crystal & space group & system & method & remark & result & experimental value \\
\hline
AlIn3P4 & P-43m & - & CHGNet 0.3.0 (machine-learned potential) & - & incompressibility 42 GPa & - \\
Al2N7Sc5 & C2/m & neutral aluminum antisite on the scandium site (site 3 of 3), 42-site supercell & BLYP & - & theoretical max. energy gap near EF 0.639 eV; theoretical E_gap (HOMO-LUMO) 0.639 eV & - \\
pyrite-type PtSb2 & Pa-3 & (111) surface, 11.2 Å film & r2SCAN & doubtful: the cells may differ in a second way, such as a distortion that only some of them made, so their differences needn't come from the stated change & density of states within about 0.4 eV of the Fermi energy 0.371 states/eV per atom & - \\
alpha-Cl3Ti & - & two-dimensional crystal, 1L & PBE+D3(BJ) & - & density of states within about 0.2 eV of the Fermi energy 0.686 states/eV per atom; spin polarisation of the electronic states near the Fermi level 99.99 %; largest on-site spin moment 0.835 Bohr magnetons & - \\
BrLaSe & Pnma & - & PBE & - & incompressibility 36 GPa & - \\
GeSi7 & R3m & In substituting for Si (site 1 of 7), 1 in 28 & PBEsol0 & doubtful & total magnetic moment per cell 0.000 Bohr magnetons; largest on-site spin moment 0.000 Bohr magnetons & - \\
SSeSn & C2 & arsenic-on-selenium substitution (site 2 of 2), site fraction 1/8 & PW91 & doubtful: it includes the strain energy of another functional's geometry & ΔE_sub 1.62 eV & - \\
ordered In0.5Ga0.5Se & P-3m1 & two-dimensional crystal, 1L & HSE06@PBE & doubtful & ionization energy 6.50 eV & - \\
Al4CoNiRh2 & P4/mmm & - & PBEsol & - & enthalpy of formation -0.83 eV per atom & - \\
ordered Hf0.5Ti0.5B & Pmn21 & - & PET-OMat-S (machine-learned potential) & - & enthalpy of formation -0.76 eV per atom & - \\
AlTh2 (101) & I4/mcm & 9.0 Å thin film & r2SCAN & - & average nearest-neighbor distance ⟨dNN⟩ 3.061 Å; distance between the top and bottom atomic planes of the slab 7.357 Å; minimum interatomic distance 2.838 Å & - \\
Ir3SeTe5 & Cm & - & PBEsol & - & enthalpy of formation -0.32 eV per atom & - \\
Au5Ba & P6/mmm & - & LDA & - & enthalpy of formation -0.24 eV per atom & - \\
BiGaIn2O6 & R3 & - & WC & - & cell volume per atom 12.8 Å^3/atom & - \\
ordered Sn0.5Ge0.25Si0.25 & R3m & neutral tin antisite on the silicon site, relative to the pure elements, supercell of 28 atoms & PBE+D3(BJ) & doubtful: it includes the strain energy of another functional's geometry & defect formation enthalpy ΔHf -0.14 eV & - \\
InN3Sc2 & C2/m & neutral nitrogen vacancy defect (site 2 of 4), relative to the pure elements, supercell of 24 atoms & LDA & doubtful: it includes the strain energy of another functional's geometry & defect formation enthalpy ΔHf 2.98 eV & - \\
α-Ta & - & - & r2SCAN & - & density of states within about 0.4 eV of the Fermi energy 1.246 states/eV per atom; GH 66.54 GPa; polycrystalline Young's modulus (Hill) 179.9 GPa; C11 275.0 GPa; C12 166.0 GPa; C44 76.06 GPa & shear modulus = 68.9 GPa, Young's modulus = 185 GPa (bcc, 293 K), C11 = 260.9 GPa (single crystal, 298 K), C12 = 154.5 GPa (bcc, 298 K), C44 = 82.5 GPa (at 25 °C, by ultrasonic pulse superposition, on a single crystal) \\
BaI2 & P31m & neutral barium vacancy defect (site 1 of 2), 27-site supercell & PBEsol & - & total magnetic moment per cell 2 Bohr magnetons; largest on-site spin moment 0.204 Bohr magnetons & - \\
GeSiO4 & Cmmm & (100) surface, 12.3 Å film & PBEsol+D3(BJ) & - & E_vac − E_CBM 5.77 eV & - \\
orthorhombic P2W (010) & - & 16.7 Å thin film & PBE & - & density of states within about 0.2 eV of the Fermi energy 0.321 states/eV per atom & - \\
PtZr & - & (001) slab, ~8 Å thick, outermost Pt replaced by Al & PBE & - & work function 4.17 eV & - \\
WN & P63mc & (10-10) surface, 9.9 Å film & LDA & - & density of states within about 0.4 eV of the Fermi energy 0.596 states/eV per atom & - \\
AlGaNP (11-20) & P3m1 & 5.3 Å thin film & LDA & doubtful: it includes the strain energy of another functional's geometry & specific surface energy 0.83 J m-2 & - \\
CdZn3O4 & Cm & (010) surface, 5.0 Å film & SevenNet-0 (machine-learned potential) & - & specific surface energy 0.75 J m-2 & - \\